Simulation summary

compound  symmetry  system  functional  remark  result  measured
NiAg  -  (110) film, about 8 Å thick, with Li for the outermost Ag  vdW-DF2  -  density of states within about 0.2 eV of the Fermi energy 1.324 states/eV per atom; spin polarization near E_F -70.88 %; maximum site-projected spin moment 0.464 Bohr magnetons  -
WNb2  P-3m1  neutral hydrogen in an interstitial position (H_i), in-plane biaxial strain of +1%, (0001) orientation (pseudocubic {111}), 27-atom simulation cell  GGA-PBE  -  density of states within about 0.4 eV of the Fermi energy 0.842 states/eV per atom  -
In2Te2S  Cm  (010) surface, 8.5 Å film  GGA-PBE  -  valence band maximum below the vacuum level 5.46 eV  -
In2GaAs3  P3m1  Ge substituting for As (site 4 of 6), 5.56% Ge  GGA-PBEsol  -  lattice parameter along the a axis 4.186 Å; c lattice constant 20.82 Å; ⟨d⟩ from the doped site to its 4 NNs 2.476 Å; lattice volume change on a per-atom basis -0.379 %  -
tungsten(IV) sulfide (WS2)  P6_3/mmc  neutral missing tungsten atom (VW), 24-atom simulation cell, W-rich chemical potentials  GGA-PBEsol  doubtful: it includes the strain energy of another functional's geometry  energy of formation 6.53 eV  -
W12TaMo  P-1  -  GFN1-xTB (tight binding)  -  transverse acoustic velocity v_T in polycrystalline form 2.876 km/s; Debye temperature derived from elastic moduli 372.7 K  -
CdGeP2  R3m  Al substituting for Ge, 1 in 7  LDA  doubtful: it includes the strain energy of another functional's geometry  ΔE_sub -1.11 eV  -
TiGeSi  Fdd2  -  PET-OMAD-S (machine-learned potential)  -  volume 14.6 A^3/atom  -
Ta2NbGe6  C222  (001) surface, 20.5 Å film  r²SCAN  -  density of states within about 0.2 eV of the Fermi energy 0.533 states/eV per atom  -
Hf4CN (100) surface  Cmmm  7.6 Å thick film  LDA  -  vacuum work function 3.33 eV  -
InAl5As6  P3m1  neutral missing aluminum atom (VAl) (site 3 of 5), 48 atoms/cell  GGA-PBEsol  -  avg. 1NN radial relaxation around the defect (+ outward, − inward) -0.138 Å; displacement d_max of the most displaced host atom 0.293 Å  -
diarsenic triselenide (As2Se3)  C2/m  2D sheet, 2-layer  GLLB-SC  -  electron band mass 0.13 m_0  -
WMo (100) surface  C2/m  13.3 Å thick film  EAM (force field)  -  surface energy γ 2.37 J/m²  -
carbon (C)  Fmmm  2D sheet, 2-layer  GGA-PBEsol  -  vacuum work function 4.36 eV  C (graphene, P63/mmc): work function 4.34 eV (monolayer, film)
In2V2O3S3  C2  -  GGA-PBE  -  lattice parameter along the a axis 10.82 Å; lattice parameter b 5.761 Å; c lattice constant 6.269 Å; angle β between the conventional lattice vectors a and c 119.3 degrees  -
Cd8S5Se3  P3m1  Br substituting for S (site 3 of 5), 1 in 15  GGA-PBEsol  -  ΔE_sub 0.56 eV  -
K2Na3Cl5  I4/mmm  -  PET-OMAD-S (machine-learned potential)  without LO-TO splitting  highest phonon wavenumber at q = 0 (without LO–TO splitting) 228 1/cm  -
IrCo3  Cmmm  -  GGA-PBEsol  -  lattice parameter along the a axis 5.064 Å; lattice parameter b 7.076 Å; c lattice constant 2.562 Å  -
Mg2ZnSi3N6 (010) surface  Cm  9.2 Å thick film  r²SCAN  -  E_vac − E_CBM 3.07 eV  -
platinum disulphide (PtS2)  P-3m1  2D sheet, 2-layer  PBE+D3(BJ)  -  average nearest-neighbor distance ⟨d_NN⟩ 2.388 Å; separation of the outermost nuclei along the surface normal 7.259 Å; mean spacing of neighbouring layers 4.797 Å  -
Zn3SeTe2  P3m1  -  PET-MAD-S 1.6 (machine-learned potential)  without LO-TO splitting  highest phonon wavenumber at q = 0 (without LO–TO splitting) 214 1/cm  -
MnCoAl2 (110) surface  P4/mmm  7.9 Å thick film  GGA-PBE  doubtful: it includes the strain energy of another functional's geometry  surface energy γ 2.15 J/m²  -
cubic titanium disulphide  Fd-3m  -  HSE  -  calculated electronic band gap 0.23 eV  TiS2 (C6 (CdI2 type), P-3m1): optical gap 0.7 eV (298 K, near-stoichiometric, slightly Ti-rich)
Sb2Ge2Se5  P-3m1  -  LDA  -  highest zone-center phonon frequency of the computed cell 211.1 1/cm  -
MoRh (11-20) surface  P-6m2  8.2 Å thick film  GGA-PBEsol  -  vacuum work function 4.49 eV  -
Fe2Co (100) surface  Fmmm  7.0 Å thick film  LDA  -  vacuum work function 3.85 eV  -
GeSiC  C2/m  gallium on the silicon site (GaSi), 8.33% Ga doping  GGA-PBE  -  lattice parameter along the a axis 11.49 Å; lattice parameter b 3.390 Å; c lattice constant 5.026 Å; mean separation between the doped site and its nearest neighbour (NN) 2.036 Å; lattice volume change on a per-atom basis 0.259 %  -
rocksalt europous oxide  -  neutral hydrogen in an interstitial position (H_i), 32-atom simulation cell, O-rich chemical potentials  MACE-MPA-0 (machine-learned potential)  -  energy of formation 0.48 eV  -
NbMnGe4  -  slab model of the (100) surface, ~8 Å thick ({001} of the parent tetragonal lattice), outermost Ge replaced by Pb  GGA-PBE  -  average nearest-neighbor distance ⟨d_NN⟩ 2.746 Å; separation of the outermost nuclei along the surface normal 8.384 Å; shortest interatomic distance between a substituted site and the remainder of the film 3.117 Å  -
AgNiIn  I4mm  -  LDA  -  E_f 0.04 eV per atom  -
w-BN  P63mc  (11-20) surface, 6.4 Å film  MACE-MPA-0 (machine-learned potential)  -  surface energy γ 2.80 J/m²  -
rutile titanium(IV) oxide (100) surface  -  4.6 Å thick film  LDA  -  calculated electronic band gap 3.33 eV  bulk TiO2 (rutile, P42/mnm): band gap 3.0 eV (direct)